Calculated properties

* cubic LiYbTe<sub>2</sub> (space group #227): DFT (PBEsol) B<sub>0</sub> 38 GPa
* layered perovskite strontium orthotitanate, +4.5% uniaxial deformation along [110]: DFT (PBEsol) E<sub>strained</sub> − E<sub>unstrained</sub> 15.76 meV per atom, σ (uniaxial, tension positive) 8.340 GPa
* L12 PtCu<sub>3</sub>, -2% biaxial strain parallel to (110): DFT (PBEsol) mean atomic volume 12.1 Å^3/atom
* monoclinic PbHg<sub>4</sub>Se<sub>2</sub>Te<sub>3</sub> (space group #12): PBEsol+D3(BJ) DOS within ~0.2 eV of E<sub>F</sub> 0.394 states/eV per atom
* trigonal SiO<sub>2</sub> (silica) (space group #164): optB88-vdW mean atomic volume 9.4 Å^3/atom; vs measured: SiO2 (P3221): volume = 12.58 Å³/atom (298 K, diffraction)
* monoclinic BaP<sub>2</sub>O<sub>6</sub> (barium metaphosphate) (space group #15), keeping the BaAs<sub>2</sub>O<sub>6</sub> lattice: r2SCAN0 theoretical minimum direct band gap 7.506 eV
* cubic CePt<sub>4</sub>In (space group #216), +2% biaxial strain parallel to (001), zero out-of-plane strain: HSE06 hybrid DFT E<sub>strained</sub> − E<sub>unstrained</sub> 17.49 meV per atom, mean in-plane stress σ<sub>∥</sub> (positive = tensile) 7.225 GPa
* L12 Fe3Pt (space group Pm-3m), spins up-up-down: PBEsol+SOC DOS within ~0.2 eV of E<sub>F</sub> 1.629 states/eV per atom, max. atomic spin moment m<sub>s</sub> 2.360 μB, largest single-atom μ<sub>orb</sub> (magnitude) 0.100 μB, energy relative to the FM-initialized state 93.51 meV per Fe atom; vs measured: Fe3Pt (Pm-3m): ordered moment = 2.7 μB (for Fe)
* Zr4V4SiGe3 (space group Pm): PET-OMAD-S (machine-learned potential) mean atomic volume 16.3 Å^3/atom
* monoclinic RuFeP<sub>4</sub> (space group #10), +1% biaxial strain parallel to (001): B1WC theoretical minimum direct band gap 1.698 eV
* tetragonal Pd<sub>9</sub>AgBi<sub>2</sub> (space group #123), at p = 2 GPa: vdW-DF-C09 theoretical electronic band gap 0.00 eV
* tetragonal Nb<sub>5</sub>Te<sub>4</sub> (space group #87), +2% uniaxial deformation along [001]: DFT (PBEsol) DOS within ~0.2 eV of E<sub>F</sub> 0.610 states/eV per atom, σ (uniaxial, tension positive) 2.074 GPa
* Co5Al4Pb (space group P4/mmm): PET-OMat-S (machine-learned potential) mean atomic volume 12.8 Å^3/atom
* monoclinic Li<sub>3</sub>Y<sub>3</sub>Pd<sub>2</sub>PtSi<sub>3</sub> (space group #8), ordered variant in Cm: SOGGA11 mean atomic volume 16.9 Å^3/atom
* ZrTe (space group P-6m2), +2.4% uniaxial strain along [11-20]: r2SCAN-L mean atomic volume 24.6 Å^3/atom; vs measured: unstrained ZrTe (P-6m2): volume = 23.63 Å³/atom (diffraction)
* tetragonal ZnSc<sub>2</sub>GeN<sub>4</sub> (space group #121): DFT (PBEsol) mean atomic volume 12.8 Å^3/atom
* tetragonal YCo<sub>2</sub>Si<sub>2</sub> (space group #139), at p = 20 GPa: HSE12s theoretical electronic band gap 0.00 eV
* trigonal NaLiV<sub>2</sub>S<sub>4</sub> (space group #164): rVV10 mean atomic volume 15.8 Å^3/atom
* HfZr (space group P-6m2), +1% biaxial strain in the (0001) plane: WC theoretical electronic band gap 0.00 eV
* CuAlTe2 (space group I-42d), +3% biaxial strain in the (001) plane, other dimensions held: HSE06 hybrid DFT electron effective mass m* 0.13 m_0
* tetragonal ScNb<sub>4</sub>Fe<sub>5</sub> (space group #123), -1.2% uniaxial deformation along [100]: PBEsol+DMFT largest persistent d-electron local moment in the paramagnet 0.960 μB, largest equal-time local magnetic moment of any d shell 1.908 μB, quasi-particle mass in units of the bare band mass 2.088
* orthorhombic DyTi<sub>2</sub>InGa<sub>3</sub> (space group #42), sheared by +3.6% between the [001] and [010] axes: DFT (PBEsol) DOS within ~0.2 eV of E<sub>F</sub> 1.771 states/eV per atom, spin polarisation in the vicinity of the Fermi level -54.13 %, max. atomic spin moment m<sub>s</sub> 4.711 μB, shear stress τ 1.376 GPa
* tetragonal CrMo<sub>2</sub>SiN<sub>2</sub> (space group #99): r2SCAN meta-GGA mean atomic volume 10.9 Å^3/atom
* monoclinic BaBiBS<sub>4</sub> (space group #12): TM (remark: doubtful: it includes the strain energy of another functional's geometry) heat of formation -1.06 eV atom⁻¹